{"formula": "B₄FeLu₂", "sg": "No. 72", "xc": "DFT-PBE", "lattice constant a [Å]": 7.702, "b-axis lattice constant [Å]": 10.20, "lattice constant c [Å]": 5.018}
{"formula": "C₃Hf₂Mo", "sg": "No. 186", "case": "uniaxially strained by +4.5% along [112̄0]", "xc": "DFT-PBEsol", "lattice constant a [Å]": 3.511, "lattice constant c [Å]": 15.43, "ρ [g/cm3]": 9.500, "mean nearest-neighbour (NN) spacing [Å]": 2.052, "minimum distance from Hf to its nearest neighbors [Å]": 2.122, "maximum first-shell bond length around hafnium [Å]": 2.287}
{"formula": "Ag₂AlAsCo₂", "sg": "No. 156", "xc": "DFT-PBE", "lattice constant a [Å]": 4.047, "lattice constant c [Å]": 6.518, "ρ [g/cm3]": 7.822, "mean nearest-neighbour (NN) spacing [Å]": 2.439, "minimum distance from Al to its nearest neighbors [Å]": 2.343, "maximum first-shell bond length around aluminum [Å]": 2.343}
{"formula": "NbP₂Ta", "sg": "No. 44", "xc": "DFT-PBE", "lattice constant a [Å]": 3.334, "b-axis lattice constant [Å]": 3.348, "lattice constant c [Å]": 11.43, "ρ [g/cm3]": 8.743, "mean nearest-neighbour (NN) spacing [Å]": 2.537, "minimum distance from P to its nearest neighbors [Å]": 2.536}
{"formula": "AlAs₆In₅", "sg": "No. 8", "case": "uniaxially strained by +2% along [010]", "xc": "DFT-PBEsol", "lattice constant a [Å]": 7.299, "b-axis lattice constant [Å]": 13.00, "lattice constant c [Å]": 7.307, "ρ [g/cm3]": 5.317, "mean nearest-neighbour (NN) spacing [Å]": 2.562, "minimum distance from In to its nearest neighbors [Å]": 2.612}
{"formula": "Ge₂MgO₄Sn", "sg": "No. 99", "xc": "rVV10", "lattice constant a [Å]": 3.817, "lattice constant c [Å]": 8.856, "ρ [g/cm3]": 4.535, "mean nearest-neighbour (NN) spacing [Å]": 2.089, "minimum distance from Ge to its nearest neighbors [Å]": 2.124, "maximum first-shell bond length around germanium [Å]": 2.141}
{"formula": "Al₂GaIn₃Sb₆", "sg": "No. 115", "case": "(001) plane strained biaxially by +2%", "xc": "DFT-PBEsol", "lattice constant a [Å]": 4.578, "lattice constant c [Å]": 18.47, "ρ [g/cm3]": 5.141, "mean nearest-neighbour (NN) spacing [Å]": 2.730, "minimum distance from Sb to its nearest neighbors [Å]": 2.699, "maximum first-shell bond length around antimony [Å]": 2.820}
{"formula": "KLiO₆Ta₂", "sg": "No. 25", "case": "uniaxially strained by -0.8% along [010]", "xc": "DFT-PBE", "lattice constant a [Å]": 4.005, "b-axis lattice constant [Å]": 7.938, "lattice constant c [Å]": 4.057, "ρ [g/cm3]": 6.488, "mean nearest-neighbour (NN) spacing [Å]": 2.028, "minimum distance from Ta to its nearest neighbors [Å]": 1.873}
{"formula": "GeO₆Si₂", "sg": "No. 5", "case": "uniaxially strained by +1% along [001]", "xc": "DFT-PBE", "lattice constant a [Å]": 8.781, "b-axis lattice constant [Å]": 4.992, "lattice constant c [Å]": 5.628, "ρ [g/cm3]": 3.026, "mean nearest-neighbour (NN) spacing [Å]": 1.645, "minimum distance from Ge to its nearest neighbors [Å]": 1.755}
{"formula": "NbO₆Sr₂Ti", "sg": "No. 123", "xc": "DFT-PBE", "lattice constant a [Å]": 4.005, "lattice constant c [Å]": 8.016, "ρ [g/cm3]": 5.322, "mean nearest-neighbour (NN) spacing [Å]": 2.148}
{"formula": "C₅Si₄Sn", "sg": "No. 156", "case": "(112̄0) plane strained biaxially by +0.5%", "xc": "DFT-PBE", "lattice constant a [Å]": 3.204, "lattice constant c [Å]": 13.21, "ρ [g/cm3]": 4.132, "mean nearest-neighbour (NN) spacing [Å]": 1.915, "minimum distance from Sn to its nearest neighbors [Å]": 2.072, "maximum first-shell bond length around tin [Å]": 2.225}
{"formula": "Zr2CO", "sg": "R-3m", "case": "at 7.5 GPa", "xc": "DFT-PBEsol", "lattice constant a [Å]": 3.227, "lattice constant c [Å]": 15.92, "ρ [g/cm3]": 7.304, "mean nearest-neighbour (NN) spacing [Å]": 2.264, "average nearest-neighbor distance at the 6-coordinate C site [Å]": 2.240}
{"formula": "NaO₆SrTa₂", "sg": "No. 65", "case": "(001) plane strained biaxially by +1%", "xc": "DFT (LDA)", "lattice constant a [Å]": 7.914, "b-axis lattice constant [Å]": 7.937, "lattice constant c [Å]": 3.967, "ρ [g/cm3]": 7.577, "mean nearest-neighbour (NN) spacing [Å]": 2.121, "minimum distance from O to its nearest neighbors [Å]": 1.984}
{"formula": "InAlO3", "sg": "R32", "xc": "DFT-PBEsol", "lattice constant a [Å]": 5.188, "lattice constant c [Å]": 13.59, "ρ [g/cm3]": 5.969, "mean nearest-neighbour (NN) spacing [Å]": 1.971}
{"formula": "C₄HfY", "sg": "No. 47", "case": "(001) plane strained biaxially by -0.5%", "xc": "DFT-PBEsol", "lattice constant a [Å]": 2.720, "b-axis lattice constant [Å]": 3.596, "lattice constant c [Å]": 6.129, "ρ [g/cm3]": 8.738, "mean nearest-neighbour (NN) spacing [Å]": 1.885, "minimum distance from Y to its nearest neighbors [Å]": 2.715}
{"formula": "TiNbO4", "sg": "Cmmm", "xc": "DFT-PBE", "lattice constant a [Å]": 6.682, "b-axis lattice constant [Å]": 6.823, "lattice constant c [Å]": 2.984, "ρ [g/cm3]": 4.998, "mean nearest-neighbour (NN) spacing [Å]": 2.003}
{"formula": "SSeZn₂", "sg": "No. 8", "case": "(100) plane strained biaxially by +0.5%", "xc": "DFT-PBEsol", "lattice constant a [Å]": 12.84, "b-axis lattice constant [Å]": 3.904, "lattice constant c [Å]": 6.763, "ρ [g/cm3]": 4.812, "mean nearest-neighbour (NN) spacing [Å]": 2.354, "minimum distance from Zn to its nearest neighbors [Å]": 2.322}
{"formula": "Al₄CdO₈Zn", "sg": "No. 216", "case": "under 20 GPa pressure", "xc": "DFT-r2SCAN", "lattice constant a [Å]": 8.020, "ρ [g/cm3]": 5.327, "mean nearest-neighbour (NN) spacing [Å]": 1.886, "average nearest-neighbor distance at the 6-coordinate Al site [Å]": 1.879}
{"formula": "Hf₂IrSi₈Ti₅", "sg": "No. 6", "case": "(010) plane strained biaxially by +1.2%", "xc": "DFT-r2SCAN", "lattice constant a [Å]": 6.538, "b-axis lattice constant [Å]": 3.694, "lattice constant c [Å]": 10.16, "ρ [g/cm3]": 6.861, "mean nearest-neighbour (NN) spacing [Å]": 2.504, "minimum distance from Si to its nearest neighbors [Å]": 2.381}
{"formula": "Hf₃S₃Se₅Zr", "sg": "No. 156", "xc": "PBE+D3(BJ)", "lattice constant a [Å]": 3.679, "lattice constant c [Å]": 23.80, "ρ [g/cm3]": 6.653, "mean nearest-neighbour (NN) spacing [Å]": 2.608}
{"formula": "O₆Pb₂TiZr", "sg": "No. 99", "xc": "DFT-PBEsol", "lattice constant a [Å]": 3.994, "lattice constant c [Å]": 8.414, "ρ [g/cm3]": 8.035, "mean nearest-neighbour (NN) spacing [Å]": 2.066, "minimum distance from O to its nearest neighbors [Å]": 1.776, "maximum first-shell bond length around oxygen [Å]": 2.051}
{"formula": "CoHfIr₂Si₄", "sg": "No. 6", "case": "(001) plane strained biaxially by -1.5%", "xc": "DFT-PBEsol", "lattice constant a [Å]": 5.408, "b-axis lattice constant [Å]": 3.617, "lattice constant c [Å]": 5.848, "ρ [g/cm3]": 10.87, "mean nearest-neighbour (NN) spacing [Å]": 2.342, "minimum distance from Co to its nearest neighbors [Å]": 2.193}
{"formula": "BCoFe", "sg": "No. 46", "case": "(001) plane strained biaxially by -1.6%", "xc": "DFT-PBEsol", "lattice constant a [Å]": 4.081, "b-axis lattice constant [Å]": 4.896, "lattice constant c [Å]": 5.039, "ρ [g/cm3]": 8.286, "mean nearest-neighbour (NN) spacing [Å]": 2.090, "minimum distance from B to its nearest neighbors [Å]": 2.040}
{"formula": "BFeNi", "sg": "No. 69", "xc": "DFT-PBEsol", "lattice constant a [Å]": 4.138, "b-axis lattice constant [Å]": 6.959, "lattice constant c [Å]": 7.138, "ρ [g/cm3]": 8.101, "mean nearest-neighbour (NN) spacing [Å]": 2.107, "minimum distance from Fe to its nearest neighbors [Å]": 2.142}
{"formula": "Co₅Fe₇Ni₂", "sg": "No. 10", "xc": "DFT-PBEsol", "lattice constant a [Å]": 6.168, "b-axis lattice constant [Å]": 2.786, "lattice constant c [Å]": 9.084, "ρ [g/cm3]": 8.691, "mean nearest-neighbour (NN) spacing [Å]": 2.407, "lattice parameter β (conventional cell) [deg]": 100.6}
{"formula": "BrNNi₂", "sg": "No. 156", "xc": "DFT-PBEsol", "lattice constant a [Å]": 3.239, "lattice constant c [Å]": 6.066, "ρ [g/cm3]": 6.368, "mean nearest-neighbour (NN) spacing [Å]": 1.961, "minimum distance from N to its nearest neighbors [Å]": 1.737, "maximum first-shell bond length around nitrogen [Å]": 1.876}
{"formula": "monoclinic LiO₃V", "sg": "No. 15", "case": "uniaxially strained by +3% along [001]", "experiment": "LiO3V (C2/c): a = 10.155, b = 8.421, c = 5.881 Å (powder XRD, on the paper's own axes); unstrained LiO3V (monoclinic, C2/c): density = 3.0005 g/cm³", "xc": "DFT-PBEsol", "lattice constant a [Å]": 10.18, "b-axis lattice constant [Å]": 8.180, "lattice constant c [Å]": 6.000, "ρ [g/cm3]": 3.029, "mean nearest-neighbour (NN) spacing [Å]": 1.738, "minimum distance from Li to its nearest neighbors [Å]": 1.975}
{"formula": "CoNi₄Si₁₀", "sg": "No. 87", "case": "(001) plane strained biaxially by -1%", "xc": "DFT-r2SCAN", "lattice constant a [Å]": 8.369, "lattice constant c [Å]": 5.425, "ρ [g/cm3]": 5.022, "mean nearest-neighbour (NN) spacing [Å]": 2.300, "minimum distance from Co to its nearest neighbors [Å]": 2.297, "maximum first-shell bond length around cobalt [Å]": 2.297}
{"formula": "GaS", "sg": "No. 186", "experiment": "GaS (hexagonal, P63/mmc): density = 3.75 g/cm³", "xc": "PBE+D3(BJ)", "lattice constant a [Å]": 3.591, "lattice constant c [Å]": 30.82, "ρ [g/cm3]": 3.928, "mean nearest-neighbour (NN) spacing [Å]": 2.341, "shortest Ga–X distance (X any atom) [Å]": 2.341}
{"formula": "C₂CrMo", "sg": "No. 166", "case": "(0001) plane strained biaxially by -1%", "xc": "DFT-PBE", "lattice constant a [Å]": 3.002, "lattice constant c [Å]": 14.63, "ρ [g/cm3]": 7.502, "mean nearest-neighbour (NN) spacing [Å]": 2.098, "minimum distance from Mo to its nearest neighbors [Å]": 2.165, "maximum first-shell bond length around molybdenum [Å]": 2.165}
{"formula": "CdS₂Se₂Sn₃", "sg": "No. 166", "case": "(0001) plane strained biaxially by -0.5%", "xc": "DFT (LDA)", "lattice constant a [Å]": 4.027, "lattice constant c [Å]": 39.55, "ρ [g/cm3]": 6.195, "mean nearest-neighbour (NN) spacing [Å]": 2.827, "minimum distance from Sn to its nearest neighbors [Å]": 2.845, "maximum first-shell bond length around tin [Å]": 2.922}
{"formula": "Cu₂GaInO₄", "sg": "No. 164", "case": "uniaxially strained by +2% along [0001]", "xc": "DFT-PBEsol", "lattice constant a [Å]": 3.114, "lattice constant c [Å]": 11.77, "ρ [g/cm3]": 6.309, "mean nearest-neighbour (NN) spacing [Å]": 1.919, "minimum distance from In to its nearest neighbors [Å]": 2.154, "maximum first-shell bond length around indium [Å]": 2.154}